r²SCAN predicts that O in an interstitial position in zirconium cobalt germanide Zr₃CoGe₂ (Pnma) has a binding energy of one added O atom of 4.75 eV, a volume that one added O atom takes up of 4.6 Å³ and a change of the cell's net moment with one O atom added of 1.14 μB.

r²SCAN predicts that intermetallic NbZn₃Ga₃(0001) (R3̄m) has a work function of 4.14 eV.

r2SCAN+rVV10, against HSE06's band edges predicts that interstitial C in Cd3Se2S (Cc) has a defect's donor level, below the conduction-band bottom of 0.51 eV and a defect's deepest level, from the nearer band edge of 0.51 eV.

HSE06 with spin-orbit coupling where it matters, at 300 K predicts that In₂GeS₄ (C2/m) has a density-of-states mass of the holes in HSE06 of 1.25 mₑ.

r2SCAN0 gives zircon-type HfSiO₄ a calculated band gap of 8.48 eV. In the lab, HfSiO4 (amorphous) shows a band gap of 6.0 eV.

r2SCAN+U gives the magnesium nickel oxide Mg₂Ni₃O₈ (C2/m) a shear modulus of 63 GPa and a Young's modulus of 168 GPa.

r2SCAN+rVV10 gives RbK₂TbV₂O₈ (P3̄m1) a density of 3.99 g/cm³ and an energy above competing phases of 2 meV/atom.

r²SCAN predicts that the calcium beryllium phosphide CaBe₂P₂ (P3̄m1) has an energy of the cheapest swap of two unlike atoms of 4.20 eV.

r2SCAN+rVV10 predicts that the (130) surface of Ba4InO (Cmcm) (remark: perhaps lowered by a distortion) has a surface energy of 0.49 J/m².

HSE06 predicts that the samarium niobium oxide SmNbO₄ (C2/c) (remark: 4f levels left out) has a calculated band gap of 5.20 eV. In experiments on it, the band gap is 4.95 eV (monoclinic fergusonite, powder, UV-vis diffuse reflectance).

r2SCAN+rVV10 predicts that K2Ge2O5 (Cc) has a formation energy of -1.95 eV per atom.

r2SCAN+U gives spinel CoCr2O4 (Fd-3m) an energy of a vacancy of O in a face of 4.11 eV.